Calculated properties

When Mg0.5Zn0.5O (alloy) is measured, the band gap is 4.5 eV (film, metastable solid solution). We ran GW (G0W0 from PBE) on MgZnO₂ in P3m1, #156 and found that its theoretical energy band gap is 3.58 eV.
We ran PET-OMat-S (machine-learned potential) on Zr4PSe5 in C2/m and found that its bulk modulus B is 60 GPa.
We ran r2SCAN on LaRuGeSi in P21/m and found that its heat of formation is -0.91 eV per atom.
We ran r2SCAN+rVV10 on YAgSTe in R3̄m, #166 (at the lattice parameters of YAuSTe) and found that its theoretical energy band gap is 0.93 eV.
We ran r2SCAN on Hf₂ZrTiO₈ in P4̄2m, #111 (biaxially strained by -1% in the (001) plane) and found that its ΔE vs. the undeformed cell is 3.600 meV atom⁻¹ and its avg. in-plane stress (+ = tension) is -4.888 GPa.
In experiments on C9H11NO3 (P1) at ambient pressure, the volume is 9.32 Å³/atom (173 K, diffraction). When C₉H₁₁NO₃ in P1, #1 (at 2 gigapascals) is calculated with LDA, the cell volume per atom is 7.6 Å3/atom.
When NaNbO₃ in P4mm, #99 (under +3.6% shear between [001] and [110]) is calculated with r2SCAN, the ΔE vs. the undeformed cell is 2.092 meV atom⁻¹ and the τ_shear is 1.865 GPa.
When KBaP in F4̄3m, #216 (biaxially strained by -2.4% in the (110) plane) is calculated with LDA, the cell volume per atom is 33.4 Å3/atom.
We ran rev-vdW-DF2 on PbGe2Cl6 in C2/m (-3% uniaxial strain along [100]) and found that its cell volume per atom is 32.1 Å3/atom.
We ran r2SCAN on Hf₃ScBi₂As₂ in P3m1, #156 and found that its electronic density of states near the Fermi level (within about 0.2 eV) is 0.480 states/eV per atom, its Hill-averaged shear modulus G_H is 56.77 GPa, its modulus of elasticity (Hill average) is 143.6 GPa, its elastic stiffness coefficient c11 is 151.6 GPa, its elastic stiffness coefficient c12 is 65.65 GPa and its elastic stiffness coefficient c13 is 80.05 GPa.
When Pb₃Cd₂S₅ in I4/mmm, #139 is calculated with r2SCAN, the heat of formation is -0.68 eV per atom.
When CaZrSeO₆ in P312, #149 is calculated with PBEsol (remark: doubtful), the harmonic mean of the directional hole effective masses is 5.943 m_e.
We ran PBEsol+D3(BJ) on Sr₅Ba in P4/mmm, #123 and found that its cell volume per atom is 49.2 Å3/atom.
When C7H5Br2NO2 in P-1 (+1.5% uniaxial strain along [001]) is calculated with r2SCAN+D3(BJ), the harmonic mean of the directional hole effective masses is 2.844 m_e.
We ran MACE-MPA-0 (machine-learned potential) on Rb2KAg3Bi2 in R-3m and found that its heat of formation is -0.25 eV per atom.
We ran DD-PBE0 on BaLuTe₂F in P4/mmm, #123 and found that its theoretical direct band gap is 1.589 eV.